Calculated properties

We ran r2SCAN on OTi$_{6}$ [P$\bar{3}$1m, no. 162] ((11$\bar{2}$0) biaxial strain, ε = -1%) and found that its atomic volume is 15.1 A^3/atom. Measurements on unstrained OTi6 (P-31m) find a volume of 15.43 Å³/atom (diffraction).

We ran r2SCAN on ordered GaAs$_{0.625}$Sb$_{0.375}$ [R3m, no. 160] and found that its atomic volume is 25.0 A^3/atom.

We ran optB88-vdW on ilmenite-type zinc metagermanate and found that its atomic volume is 10.4 A^3/atom.

When Fe2Co3Ge [P-3m1] (-1% uniaxial strain along [0001]) is calculated with r²SCAN+rVV10, the atomic volume is 11.4 A^3/atom.

When In$_{2}$Zr [Fddd, no. 70] is calculated with SCAN, the atomic volume is 22.7 A^3/atom.

We ran LAK on AgTi$_{2}$ [I4/mmm, no. 139] and found that its atomic volume is 18.1 A^3/atom.

When HfMn2O6 [P-31m] is calculated with PBEsol (remark: not the ground state), the atomic volume is 10.1 A^3/atom.

We ran LDA on GeSe$_{3}$Sn [R$\bar{3}$, no. 148] and found that its atomic volume is 23.9 A^3/atom.

When ordered Hg$_{0.5}$Zn$_{0.5}$Se$_{0.5}$S$_{0.5}$ [Cc, no. 9] (-2.4% uniaxial deformation along [010]) is calculated with Stillinger-Weber (force field), the atomic volume is 23.7 A^3/atom.

We ran rVV10 on ClI$_{2}$Sc [Cm, no. 8] and found that its atomic volume is 40.1 A^3/atom.

When CoB [Pnma] (+0.8% biaxial strain in the (001) plane) is calculated with HSE06, the atomic volume is 7.5 A^3/atom. Measurements on unstrained CoB (Pnma) find a volume of 7.86 Å³/atom (diffraction).

When PtRh$_{2}$W$_{3}$ [P4/mmm, no. 123] is calculated with HSE06, the atomic volume is 14.7 A^3/atom.